crystal & symmetry & case & theory & remark & volume [Å³ per atom] & measured \\
\hline
ordered PbS0.5Se0.5 & #166 & - & r2SCAN & - & 28.0 & - \\
InS & #140 & - & PBE & - & 26.4 & InS (Pnnm): volume = 23.29 Å³/atom (diffraction) \\
AlIn2PbSr2 & #156 & - & PBE & - & 30.8 & - \\
AlHf & #187 & -1% [1-100] uniaxial strain & PBEsol & - & 19.1 & - \\
LaNi2P2 & #139 & - & PET-OMat-S (machine-learned potential) & - & 15.6 & volume = 15.47 Å³/atom (diffraction) \\
ordered MnSe0.75Te0.25 & #25 & -3.6% [100] uniaxial strain & PBE & - & 19.8 & - \\
LiMoO5P & #62 & - & LDA & - & 10.8 & - \\
Ag2AsClTl2 & #31 & +2% [001] uniaxial strain & PBE & - & 29.0 & - \\
ordered Zr0.5Ti0.5Cu & #38 & - & PET-OMAD-S (machine-learned potential) & - & 15.4 & - \\
Ag3Sb & Pm-3m & - & PET-OMat-S (machine-learned potential) & - & 19.7 & Ag3Sb (Pmm2): volume = 18.69 Å³/atom (diffraction) \\
Al5Tl2 & #12 & - & PBEsol & - & 20.9 & - \\
FeZrO3 & R-3 & - & PBEsol & not the ground state & 11.5 & - \\
GaInSc2Se6 & #164 & - & LDA & - & 24.6 & - \\
PW & #187 & - & MACE-MPA-0 (machine-learned potential) & - & 14.4 & PW (Pnma): volume = 14.39 Å³/atom (diffraction) \\
Cd3S2Se & #8 & - & MACE-MPA-0 (machine-learned potential) & - & 27.6 & - \\
O4SeZn & #62 & - & BLYP & - & 13.5 & - \\